Computed values

Formula; Symmetry; System; Method; Remark; Result; experiment
Pu₃Al; P4mm; under biaxial strain of +3.6% in the (001) plane, other dimensions fixed; GAM; -; "density of states within about 0.4 eV of the Fermi energy 2.665 states/eV per atom; largest local spin magnetic moment μ_spin 5.078 μB"; -
U₂Ni₃Al; P6₃/mmc; [112̄0] axis strained uniaxially by +2.4%; v2-sregTM; -; "density of states within about 0.4 eV of the Fermi energy 1.350 states/eV per atom; spin polarization ratio near the Fermi energy 15.82 %; largest local spin magnetic moment μ_spin 1.394 μB"; -
Ti₅Ni₃Pd₃Al; Imm2; -; rSCAN; -; density of states within about 0.4 eV of the Fermi energy 1.051 states/eV per atom; -
CrN; I4/mmm; -1% biaxial strain parallel to (110); MVS; -; "density of states within about 0.4 eV of the Fermi energy 0.227 states/eV per atom; largest local spin magnetic moment μ_spin 2.650 μB"; unstrained CrN (phase not stated): ordered moment 2.36 μB (for Cr, 4.2 K, low-temperature distorted phase, neutron diffraction)
LaMnPtGe₂; I4̄m2; -1% biaxial strain parallel to (001); mBEEF; -; "density of states within about 0.4 eV of the Fermi energy 0.407 states/eV per atom; largest local spin magnetic moment μ_spin 3.870 μB"; -
MgCoNi₃O₈; R3̄m; under biaxial strain of +3% in the (112̄0) plane, other dimensions fixed; PBEsol; -; "density of states within about 0.4 eV of the Fermi energy 0.697 states/eV per atom; strain energy 13.42 meV atom⁻¹; half-trace of the in-plane stress tensor (compression negative) 6.715 GPa"; -
ZrNbC₂; P3̄m1; -; MS1; -; density of states within about 0.4 eV of the Fermi energy 0.265 states/eV per atom; -
CoIrAl; F4̄3m; UUD spin structure; rVV10; -; "density of states within about 0.4 eV of the Fermi energy 1.033 states/eV per atom; spin polarization ratio near the Fermi energy -18.49 %; largest local spin magnetic moment μ_spin 1.729 μB; ΔE with respect to the parallel-spin start 108.8 meV per Co atom"; -
WTa₃Te₈; P6̄m2; P = 2 GPa; rev-vdW-DF2; -; density of states within about 0.4 eV of the Fermi energy 0.604 states/eV per atom; -
Co; P4₁32; -3.6% biaxial strain parallel to (001); HISS; doubtful: the cells may be in different spin or electronic states, so their differences needn't come from the stated change; "density of states within about 0.4 eV of the Fermi energy 0.223 states/eV per atom; spin polarization ratio near the Fermi energy -26.35 %; largest local spin magnetic moment μ_spin 2.009 μB"; unstrained Co (P63/mmc): ordered moment 1.71 μB (powder, for Co)
NbTe₂; P6₃/mmc; +2% biaxial strain parallel to (0001); r²SCAN+D3(BJ); -; "density of states within about 0.4 eV of the Fermi energy 0.662 states/eV per atom; strain energy 7.969 meV atom⁻¹; half-trace of the in-plane stress tensor (compression negative) 2.474 GPa"; -
BaAgNiAl₅; C2/m; +1.5% strain along the [010] axis, no transverse cell relaxation; PBEsol; -; "density of states within about 0.4 eV of the Fermi energy 0.326 states/eV per atom; strain energy 1.614 meV atom⁻¹; uniaxial tensile stress (negative in compression) 1.837 GPa"; -
Li₇Nb₁₂S₂₄; P1̄; -; HSE06; -; density of states within about 0.4 eV of the Fermi energy 0.288 states/eV per atom; -
TaNbCo; P4/nbm; -; r²SCAN+rVV10; -; density of states within about 0.4 eV of the Fermi energy 0.889 states/eV per atom; -
FePt3Ni12; P4/mmm; at 8 GPa; PBEsol; -; "density of states within about 0.4 eV of the Fermi energy 1.338 states/eV per atom; spin polarization ratio near the Fermi energy -45.06 %; largest local spin magnetic moment μ_spin 2.775 μB"; -
PbSn2HgTe4; Cmmm; -; PBEsol; -; "density of states within about 0.4 eV of the Fermi energy 0.322 states/eV per atom; relative energy E_rel (reference: P2/m ordering) -0.221 meV atom⁻¹"; -